PBEsol predicts that SrZrTeO₆ (space group #149) has a theoretical band gap of 2.73 eV.

HSE06 predicts that NiMgZn₅ (space group #123) has a theoretical band gap of 0.00 eV.

r²SCAN gives Ba₄ZnCdAs₄ (space group #8) (remark: doubtful: this method may have relaxed the cell to another structure than the given one) a theoretical band gap of 0.52 eV.

HSE06+D3(BJ) predicts that SiTe (space group #36) ((010)-plane biaxial strain: -3%, cell clamped out of plane) has a theoretical band gap of 0.97 eV. When unstrained SiTe (amorphous) is measured, the optical gap is 1.24 eV (mobility edge to mobility edge transition, pump-probe reflectivity).

TASK gives SnGe₅ (space group #186) a theoretical band gap of 0.00 eV.

r2SCANh predicts that InGaAsP (space group Cc) has a theoretical band gap of 1.42 eV.

HSE06 predicts that MgNbGa₂ (space group #123) has a theoretical band gap of 0.00 eV.

MS-PBEl gives CrCoNi₂ (space group #123) (using the CrCoPt₂ cell parameters) a theoretical band gap of 0.00 eV.

HSE06 gives TlAsF6 (space group R-3) (-1.5% biaxial strain in the (11-20) plane) a theoretical band gap of 6.11 eV.

HSE06 gives Ca₃N₂ (space group #164) ((101̄0) in-plane biaxial strain of -1.2%) a theoretical band gap of 2.77 eV. Experimentally, unstrained Ca3N2 (α, anti-bixbyite, Ia-3) has a band gap of 1.55 eV.

LDA predicts that RbKPdBr4 (space group Pmmm) has a theoretical band gap of 1.07 eV.

DD-RSH-CAM predicts that InBr2 (space group C2/m) has a theoretical band gap of 4.31 eV.

HSE06 gives Ti₄Pt₄Sn₃Si (space group #38) a theoretical band gap of 1.25 eV.

TASK gives K₂Na₂SeTe (space group #99) a theoretical band gap of 4.48 eV.

LDA gives TaTiVSi6 (space group Fmm2) a theoretical band gap of 0.00 eV.

HSE06 predicts that LaYBi₂ (space group #166) has a theoretical band gap of 0.00 eV.

PBEsol gives InGaZnO₄ (space group #160) (+0.75% uniaxial strain parallel to [11̄00]) a theoretical band gap of 1.16 eV. In experiments on unstrained InGaZnO4 (R-3m), the band gap is 3.27 eV (powder, optical gap).

PBEsol+DMFT gives VCrPt₄ (space group #47) a theoretical band gap of 0.00 eV.

r²SCAN predicts that HgPb₃Se₃Te (space group #160) has a theoretical band gap of 0.93 eV.

M06-SX predicts that chalcopyrite ZnSiP₂ has a theoretical band gap of 1.99 eV. As measured, it has a band gap of 2.07 eV (chalcopyrite, pseudodirect).

LDA predicts that delafossite AgAlO2 (space group R-3m) (-1.6% biaxial strain in the (0001) plane) has a theoretical band gap of 1.42 eV. Measurements on unstrained AgAlO2 (R-3m) find an optical gap of 3.6 eV (powder, diffuse reflectance).

TASK gives GaAl2N3 (space group Imm2) a theoretical band gap of 4.59 eV. Measurements on GaAl2N3 (alloy, P63mc) find a band gap of 4.87 eV (film, optical transmittance and reflectance).

WC gives Pt₂CuLi (space group #47) (using the Pt₂CuZn cell parameters) a theoretical band gap of 0.00 eV.

r2SCAN0 predicts that B2AsP (space group R3m) (4 + 4 superlattice) has a theoretical band gap of 2.41 eV.